Computed values

triclinic In2PbI3Cl3 [P1] by LDA → calculated band gap 1.29 eV
hexagonal TaMoRu3Ag3 [P-6m2] by PET-OMAD-S (machine-learned potential) → shear modulus (Hill average) 85.11 GPa, Young's modulus (Hill average) 228.8 GPa, elastic constant C11 357.4 GPa, elastic constant C12 202.0 GPa, elastic constant C13 169.8 GPa, elastic constant C33 402.9 GPa
tetragonal ordered Sc0.5Al0.5N [P4/nmm], under 4.5 GPa pressure by HSE06 (remark: without LO-TO splitting) → top optical phonon 828 cm-1
CsZnSb [R3m] by PET-OMat-S (machine-learned potential) → elastic constant C44 1.30 GPa, Poisson's ratio (Hill average) 0.317
hexagonal Re3C [P-6m2] by HSE06 → calculated band gap 0.00 eV
trigonal GaAl2As3 [P31m] by GFN1-xTB (tight binding) (remark: without LO-TO splitting) → top optical phonon 342 cm-1
NbRuAs [F-43m] by PBEsol → bulk modulus 202 GPa
hexagonal Mg2BeBN3 [P6_3/mmc] by HSE06 → calculated band gap 4.27 eV
AgZnInS3 [Cm] by r2SCANh → calculated band gap 1.53 eV
hexagonal NaAcTe2 [P6_3/mmc] by PBEsol → static permittivity 15.5
ZrTiRh [P4/nmm] by PBEsol+DMFT → largest lasting moment of a d shell in the paramagnet 0.080 μB, largest instantaneous moment of a d shell 1.618 μB, mass enhancement of the quasiparticles 1.111
monoclinic TiV [P2_1/m] by MS1 → density of states within about 0.2 eV of the Fermi level 1.529 states/eV per atom, mean Fermi velocity 2.289 10⁵ m/s
MgNiP [P63/mmc] by MS-B86bl → volume 15.0 Å³/atom
triclinic Mg5HgS2Se2Te2 [P1] by r2SCAN → mean electron mass 0.24 m_e
paramontroseite VO2 [Pnma], (010) biaxial strain, ε = +2.4% by SevenNet-0 (machine-learned potential) → volume 11.6 Å³/atom; vs measured: unstrained VO2 (Pnma): volume 11.21 Å³/atom (diffraction)
orthorhombic ZrTa2C [Cmmm] by PET-OMat-S (machine-learned potential) → lowest optical phonon at the zone centre (negative if imaginary) 123.1 cm⁻¹
orthorhombic Ti2NbAl5 [Pmmm] by r2SCAN (remark: without LO-TO splitting) → top optical phonon 366 cm-1
tetragonal VPt [P4/mmm], +4.5% (100) biaxial strain, out-of-plane dimension fixed by r2SCAN (remark: without LO-TO splitting) → top optical phonon 162 cm-1
orthorhombic ordered AlSBr0.5I0.5 [Pmm2] by LDA → hole mass (harmonic mean over directions) 0.456 m_e
MgGa2Se2Te2 [P1] by PBEsol → bulk modulus 31 GPa
trigonal Ga4NP2Sb [P3m1], -2% uniaxial deformation along [1-100] by HISS → volume 19.3 Å³/atom
monoclinic CsRb2Au3Br6 [C2/m] by MS-B86bl → mean electron mass 0.68 m_e
rhombohedral ordered Si0.5Sn0.5 [R-3m], -0.5% uniaxial deformation along [0001] by PBEsol → volume 26.6 Å³/atom
orthorhombic W2PtPd3 [Pmm2] by HISS → density of states within about 0.2 eV of the Fermi level 0.370 states/eV per atom